Task: estimate the PBEsol result for Ir₂PdNiSi₂Ge₂ in Pm.
Answer: E_f -0.50 eV per atom

Task: estimate the PET-MAD-S 1.6 (machine-learned potential) result for BaSiGe in I41md.
Answer: E_f -0.49 eV per atom

Q: What does LDA give for face-centered cubic Zr(001) (9.1 Å film)?
A: The D(E) averaged from about 0.2 eV below to about 0.2 eV above EF is 1.941 states/eV per atom.

Task: estimate the MACE-MPA-0 (machine-learned potential) result for BaSrIrO₄ in I4mm.
Answer: volume 15.1 Å³ per atom

Task: estimate the AM05 result for a neutral Ta antisite on the Nb site in TaNb₂VO₁₀ in P4̄ (28-atom cell, from the pure elements) (remark: doubtful: it includes the strain energy of another functional's geometry).
Answer: energy of formation -0.47 eV

Q: What does HSE06 give for substitutional Bi on the W site (next to 6 S) in W₂S₃Se in P3m1 (1 in 8)?
A: The calculated largest energy gap near the Fermi level is 0.313 eV and the calculated occupied-unoccupied gap is 0.000 eV.

Task: estimate the PW91 result for a sheet of Ga₆Se₃TeS₂ (remark: doubtful).
Answer: IP 5.75 eV

Q: What does PET-OMat-S+D3(BJ) (machine-learned potential) give for a sheet of ZrNCl in R-3m (3 layers)?
A: The energy of cleavage is 0.29 J m-2.

Q: What does r²SCAN give for Cu₃AgO₂ in R3̄m?
A: The E_f is -0.44 eV per atom.

Q: What does r²SCAN give for GaAl₂P₃(112̄0) in P3m1 (3.9 Å film)?
A: The specific surface energy is 0.79 J m-2.

Task: estimate the PBEsol result for AgInTe₂(112̄0) in R3̄m (4.2 Å film).
Answer: calculated min. direct gap 1.805 eV
Experimentally, bulk AgInTe2 (I-42d) has a smallest direct gap of 1.12 eV (300 K, absorption).

Task: estimate the PBEsol result for the (11-20) surface of CdCuS2 in P3m1 (7.6 Å film).
Answer: mean nearest-neighbour distance 2.277 Å, geometric slab thickness excluding atomic radii 6.551 Å and separation of the closest pair of atoms 2.171 Å

Q: What does r²SCAN give for the (11-20) surface of Al2PSb in P3m1 (10.2 Å film)?
A: The mean nearest-neighbour distance is 2.420 Å, the geometric slab thickness excluding atomic radii is 9.168 Å and the separation of the closest pair of atoms is 2.302 Å.

Q: What does revPBE give for Al₃PAs₂(100) in I4̄m2 (4.0 Å film)?
A: The E_vac − E_CBM is 3.56 eV.

Q: What does r²SCAN give for B1 NaBr(110) (8.4 Å film)?
A: The calculated band-gap energy is 4.46 eV.
As measured, bulk NaBr (NaCl structure, Fm-3m) has a band gap of 7.5 eV.

Task: estimate the PBE result for SnSi in F4̄3m.
Answer: elastic-constant Debye temperature TD 317.9 K

Q: What does LDA give for C40 MoSi₂(0001) (4.4 Å film)?
A: The calculated band-gap energy is 0.00 eV.

Task: estimate the PET-OMat-S (machine-learned potential) result for diopside (CaMgSi₂O₆) in C2/c.
Answer: volume 11.4 Å³ per atom
Experimentally, it has a volume of 10.97 Å³/atom (diffraction).

Q: What does SevenNet-l3i5 (machine-learned potential) give for a neutral Si vacancy (next to 3 Mo, 5 Si and 2 W) in W2MoSi6 in C2/m (27-atom cell, from the pure elements)?
A: The energy of formation is 1.22 eV.

Q: What does r²SCAN give for a neutral Al antisite on the Ti site (site 3 of 3) in Ti₃WAl₈ in Amm2 (36-atom cell)?
A: The average nearest-neighbor outward relaxation at the defect site is -0.015 Å and the largest displacement of a host atom is 0.094 Å.

Task: estimate the PBEsol result for substitutional Ga on the Si site in CdSiCTe in P3m1 (1 in 9).
Answer: unit-cell edge length a 3.853 Å, c-axis lattice parameter 6.791 Å and relative change in mean atomic volume 0.168 %

Task: estimate the WC result for SiGe₂N₄(010) in P2₁/m (7.6 Å film) (remark: doubtful: it includes the strain energy of another functional's geometry).
Answer: specific surface energy 2.32 J m-2

Q: What does PBEsol give for the (11-20) surface of Li5In4 in P-3m1 (9.4 Å film)?
A: The D(E) averaged from about 0.2 eV below to about 0.2 eV above EF is 0.334 states/eV per atom.

Task: estimate the PET-MAD-S 1.6+D3(BJ) (machine-learned potential) result for Cs2MgCdBr6 in P-3m1.
Answer: Hill-averaged shear modulus GH 6.05 GPa, Young's modulus E in the Hill approximation 16.17 GPa, highest zone-center phonon frequency of the computed cell 273.5 cm-1, energy of mixing ΔE_mix (reference states: CsCdBr₃ and CsMgBr₃, both in space group P63/mmc) 1.957 meV atom⁻¹ and Poisson's ratio (Voigt–Reuss–Hill average) 0.336

Q: What does r2SCAN+D4 give for a sheet of InGaSe₂ in R3m (1 layer) (remark: doubtful)?
A: The IP is 6.12 eV.

Q: What does HSE06 give for the (001) surface of ZrGeO4 in I41/a (5.3 Å film)?
A: The IP is 8.58 eV.

Q: What does PBEsol give for a neutral interstitial C atom in B2 RuSi (32-atom cell, Si-rich)?
A: The energy of formation is 3.78 eV.

Task: estimate the PBE result for substitutional Cd on the Sc site (6-fold site) in ScGaO₃ in Cm (1 in 6).
Answer: total magnetization of the cell 1 Bohr magnetons and highest spin magnetic moment among all atomic sites 0.174 Bohr magnetons

Q: What does vdW-DF-cx give for a sheet of Hf₂Se₃S?
A: The IP is 5.82 eV.

Q: What does HSE06 give for a sheet of MoTe₂?
A: The IP is 5.23 eV.

Q: What does PBE+D3 give for wurtzite MgTe(101̄0) (16.0 Å film)?
A: The IP is 5.99 eV.

Q: What does PBEsol give for substitutional Si on the Ga site (site 1 of 2) in Ga₂AlP₃ in P3m1 (1 in 8)?
A: The unit-cell edge length a is 3.855 Å, the c-axis lattice parameter is 9.332 Å, the average bond length at the dopant site (4 nearest neighbors) is 2.286 Å and the relative change in mean atomic volume is -1.028 %.